Formula & Symmetry & Functional & Average volume per atom [Å3/atom] & expt. \\
\hline
Cl2Li5P & #10 & MACE-MPA-0 (machine-learned potential) & 18.5 & - \\
Al2AsGaP2 & #44 & PBEsol & 21.1 & - \\
CdSnAs2 & R-3m & PBEsol & 22.2 & - \\
Sm & #194 & SevenNet-l3i5 (machine-learned potential) & 34.3 & volume = 33.79 Å³/atom (diffraction) \\